Q: What does r2SCAN+rVV10 give for CaPb2SnSe4 [P2/m]?
A: The energy above hull is 26 meV/atom, the cohesive energy is 3.85 eV/atom, the density is 6.65 g/cm³ and the formation energy with spin-orbit coupling is -0.955 eV/atom.

Q: What does r2SCAN shifted to the HSE06 gap give for stillwellite-type NdSiBO5 [P3_1, No. 144]?
A: The refractive index at 589 nm (across c) is 1.76 and the refractive index at 589 nm (along c) is 1.79.

Task: estimate the r2SCAN + SOC result for Co3Cu [R-3m].
Answer: spin magnetisation 1.42 T

Q: What does r2SCAN+rVV10 give for tetragonal Bi2YLa3 [P-4m2, No. 115]?
A: The states at the Fermi level is 0.76 per eV per atom.

Task: estimate the r²SCAN result for Pd3BiSb2 [Cmcm].
Answer: resistivity times mean free path along worst axis 13.8 ×10⁻¹⁶ Ω m²

Q: What does r2SCAN+rVV10 give for double perovskite CuCs2SbBr6?
A: The electrons per atom (filled shells, Cs 5p) is 6.0, the band centre from the valence band top (filled shells, Cs 5p) is -8.45 eV, the electrons per atom (filled shells, Cu 3d) is 9.8, the band centre from the valence band top (filled shells, Cu 3d) is -1.55 eV, the electrons per atom (filled shells, Sb 5s) is 1.9 and the band centre from the valence band top (filled shells, Sb 5s) is -8.86 eV.

Task: estimate the r²SCAN result for orthorhombic ordered Ta0.25Nb0.75W [Pmmm, No. 47].
Answer: mean Bader basin volume (Ta) 14.9 Å³, mean Bader basin volume (Nb) 14.3 Å³ and mean Bader basin volume (W) 19.2 Å³

Q: What does r²SCAN give for hexagonal Sn2Al3NiSc3 [P-62m, No. 189]?
A: The interband ε2 (3 eV) is 18 and the interband ε2 (5 eV) is 9.5.

Task: estimate the r²SCAN result for monoclinic SrTe3O8 [C2/c, No. 15].
Answer: volume 14.5 Å³/atom
Experimentally, SrTe3O8 (P42/m) has a volume of 13.15 Å³/atom (295 K, diffraction).

Task: estimate the r²SCAN result for tetragonal PtRuYSi2 [I-4m2, No. 119].
Answer: field gradient Vzz (Y) -3.15 ×10²¹ V/m², field gradient's asymmetry (Y) 0.00, field gradient Vzz (Ru) -3.51 ×10²¹ V/m², field gradient's asymmetry (Ru) 0.00, quadrupole coupling size (Ru) 39.0 MHz and highest NQR line (Ru) 11.7 MHz

Q: What does r2SCAN+rVV10 give for rhombohedral HoLiNa2Cl6 [R3, No. 146]?
A: The distance to the next valence band is 0.01 eV.

Q: What does r2SCAN+rVV10 give for rhombohedral C27H34N6RuSi3 [R3, No. 146]?
A: The gap slope with pressure is -57.1 meV/GPa, the calculated gap slope with log volume is 0.53 eV, the calculated least direct gap slope with log volume is 0.49 eV and the hydrostatic bulk modulus is 9.2 GPa.

Q: What does r²SCAN give for tetragonal ordered YSe0.8S0.2 [I4/mmm, No. 139]?
A: The plasma frequency is 5.07 eV, the rms Fermi velocity is 6.91 ×10⁵ m/s, the resistivity times mean free path is 14.2 ×10⁻¹⁶ Ω m², the lowest plasma frequency is 3.35 eV, the highest plasma frequency is 5.74 eV and the resistivity times mean free path along best axis is 11.4 ×10⁻¹⁶ Ω m².

Task: estimate the r²SCAN result for LiTl3Zr2S6 [C2/m].
Answer: mean Bader basin volume (Li) 4.0 Å³, mean Bader basin volume (Tl) 27.8 Å³, mean Bader basin volume (Zr) 12.6 Å³ and mean Bader basin volume (S) 28.2 Å³

Task: estimate the r2SCAN+U+rVV10 result for Rb3W2Cl9 [P63/mmc].
Answer: formation energy -1.64 eV/atom
Experimentally, Rb3W2Cl9 (phase not stated) has a formation enthalpy of -2477 kJ/mol (298 K, combustion and solution calorimetry).

Q: What does r²SCAN give for tetragonal Zr2BaLiF11 [I4/m, No. 87]?
A: The mean electron effective mass is 47.00 m_e.

Task: estimate the r²SCAN result for cubic Laves phase Co2Sc.
Answer: states at the Fermi level 0.98 per eV per atom

Task: estimate the r²SCAN result for cubic Mg23Pr6C [Fm-3m, No. 225].
Answer: bulk modulus 42 GPa

Task: estimate the r2SCAN+rVV10 result for monoclinic PtCoTe4 [P2/m, No. 10].
Answer: mean Bader basin volume (Co) 12.3 Å³, mean Bader basin volume (Pt) 20.9 Å³ and mean Bader basin volume (Te) 27.3 Å³

Task: estimate the r²SCAN result for monoclinic PuRh2Li3S6 [C2/m, No. 12].
Answer: mean Bader charge (Li) 0.90 e, mean Bader charge (Rh) 0.59 e, mean Bader charge (Pu) 1.77 e and mean Bader charge (S) -0.94 e

Q: What does r2SCAN+rVV10 give for BaLaCuTe3 [Pnma]?
A: The elastic constant (C44) is 30.1 GPa, the elastic constant (C55) is 12.4 GPa and the elastic constant (C66) is 21.9 GPa.

Q: What does r²SCAN give for Cs3K(SeO3)2 [P-3m1]?
A: The electrons per atom (filled shells, O 2p) is 5.0 and the band centre from the valence band top (filled shells, O 2p) is -1.93 eV.

Task: estimate the r²SCAN result for Zr3Ni8Au [P3m1].
Answer: bulk modulus 187 GPa

Q: What does r²SCAN give for tetragonal ZnPt2Rh [P4/mmm, No. 123]?
A: The volume is 14.4 Å³/atom.